Calculated properties

Within r2SCAN meta-GGA, green phase BaYb₂CuO₅ is found to have a volume of 13.2 Å³ per atom. Experiment gives it a volume of 13.28 Å³/atom (diffraction).

Within r2SCAN meta-GGA, La3Ga2Ge3 (space group I4cm) is found to have a colour CIELAB (L*) of 76, a colour CIELAB (a*) of 1, a colour CIELAB (b*) of -2 and a colour CIELAB (C*) of 2.